{"formula": "monoclinic ZnSnO₃", "sg": "C2/m", "xc": "PBE", "effective mass of electrons [m_e]": 0.17}
{"formula": "orthorhombic KLaZr₂O₆", "sg": "Pmm2", "xc": "LDA", "effective mass of electrons [m_e]": 0.68}
{"formula": "monoclinic Sc₂In₂Al₃N₇", "sg": "Cm", "case": "-2.25% equibiaxial strain in (001)", "xc": "PBEsol", "effective mass of electrons [m_e]": 0.77}
{"formula": "MgCr2O4", "sg": "I41/amd", "case": "+3% biaxial strain in the (001) plane", "xc": "HSE06", "net spin moment [μ_B/atom]": 0.00}
{"formula": "Cd2Pb2S3Se", "sg": "P3m1", "xc": "PW91", "V/N [Å³ per atom]": 31.2}
{"formula": "MnP-type FeP", "sg": "Pnma", "xc": "PET-OMat-S (machine-learned potential)", "V/N [Å³ per atom]": 11.3, "observed": "volume 11.80 Å³/atom (diffraction)"}
{"formula": "MgZr3", "sg": "Pm-3m", "xc": "PET-OMat-S (machine-learned potential)", "V/N [Å³ per atom]": 22.4}
{"formula": "orthorhombic Ga₂AlAs₃", "sg": "Imm2", "case": "-0.8% equibiaxial strain in (001)", "xc": "PBEsol", "longest Al–X distance (X = first-shell neighbor) [Å]": 2.454, "lattice strain Δd/d_0 of the (001) planes [%]": 0.755}
{"formula": "Rb2CdF2Cl2", "sg": "P4/mmm", "xc": "LDA", "directional harmonic mean hole mass ⟨1/m_h*⟩⁻¹ [m_e]": 1.008}
{"formula": "HfSnS₂Se₂", "case": "atomically thin sheet, uniaxially strained in-plane by +3%, normal to a shortest lattice vector, remaining dimensions unchanged", "xc": "HSE06", "theoretical direct gap E_g,dir [eV]": 1.058}
{"formula": "tetragonal ordered Mg₀.₂Zn₀.₈O", "sg": "I-4m2", "case": "P = 5 GPa", "xc": "rigid-ion Morse (force field)", "V/N [Å³ per atom]": 11.4}
{"formula": "trigonal ordered WSe₀.₅Te₁.₅", "sg": "P3m1", "xc": "HSE06@PBE", "theoretical energy band gap [eV]": 1.16}
{"formula": "monoclinic In₃SbSe₃Te₃", "sg": "Pm", "xc": "PBE+rVV10L", "remark": "doubtful: it includes the strain energy of another functional's geometry", "ΔH_f [eV/atom]": -0.30}
{"formula": "trigonal ordered In₀.₂₅Ga₀.₇₅S", "sg": "P3m1", "xc": "PBE+D3(BJ)", "bulk modulus B_0 [GPa]": 33}
{"formula": "rhombohedral ordered MgSe₀.₅Te₀.₅", "sg": "R3m", "xc": "MACE-MPA-0 (machine-learned potential)", "bulk modulus B_0 [GPa]": 43}
{"formula": "tetragonal PbTiO₃", "case": "-1% equibiaxial strain in (110)", "xc": "PBEsol", "remark": "doubtful", "c lattice constant [Å]": 4.216, "shortest center-to-vertex distance in the Ti coordination polyhedron [Å]": 1.770, "observed": "unstrained PbTiO3 (tetragonal perovskite, P4mm): a = 3.904, c = 4.15 Å (298 K)"}
{"formula": "orthorhombic K₂PbAs₂", "sg": "Ibam", "case": "at the lattice parameters of K₂GeAs₂", "xc": "PET-OMAD-S (machine-learned potential)", "remark": "without LO-TO splitting", "highest Γ-point phonon frequency [cm⁻¹]": 216}
{"formula": "h-BN", "sg": "P6₃/mmc", "case": "under uniaxial strain of +1% in the [0001] direction", "xc": "HSE06", "theoretical direct gap E_g,dir [eV]": 4.893, "observed": "BN (hexagonal (layered), P63/mmc): smallest direct gap 6.42 eV (film, 300 K, photocurrent excitation spectroscopy)"}
{"formula": "2H-WS2", "sg": "P63/mmc", "case": "+3% biaxial strain in the (0001) plane, other dimensions held", "xc": "rVV10", "directional harmonic mean hole mass ⟨1/m_h*⟩⁻¹ [m_e]": 0.617, "E_strain [meV per atom]": 27.45, "average in-plane stress (σ_xx + σ_yy)/2 (tensile > 0) [GPa]": 7.420, "observed": "WS2 (single layer, P63/mmc): hole mass 0.4 m_e (monolayer, film, 110 K, ARPES)"}
{"formula": "tetragonal KMgScN₂", "sg": "P-4m2", "xc": "PET-OMAD-S+D3(BJ) (machine-learned potential)", "elastic stiffness coefficient c11 [GPa]": 132.1, "elastic stiffness coefficient c12 [GPa]": 62.96, "elastic stiffness coefficient c13 [GPa]": 14.61, "elastic stiffness coefficient c33 [GPa]": 72.42, "elastic stiffness coefficient c44 [GPa]": -3.59}
{"formula": "YLuSi2O7", "sg": "C2", "xc": "PBEsol", "theoretical energy band gap [eV]": 4.73}
{"formula": "cubic ordered SrHf₀.₅Ti₀.₅O₃", "sg": "Fm-3m", "xc": "PBEsol", "remark": "doubtful: the cells may differ in a second way, such as a distortion that only some of them made, so their differences needn't come from the stated change", "V/N [Å³ per atom]": 12.8}
{"formula": "orthorhombic InBi", "sg": "Pmmn", "case": "-2% equibiaxial strain in (001)", "xc": "r2SCAN+D4", "remark": "doubtful: it includes the strain energy of another functional's geometry", "E_strain [meV per atom]": 9.723}
{"formula": "monoclinic ordered Hf₀.₂₅Zr₀.₇₅S₀.₅Se₁.₅", "sg": "Pm", "case": "under uniaxial strain of +3% in the [010] direction", "xc": "PBE+D3(BJ)", "V/N [Å³ per atom]": 24.2}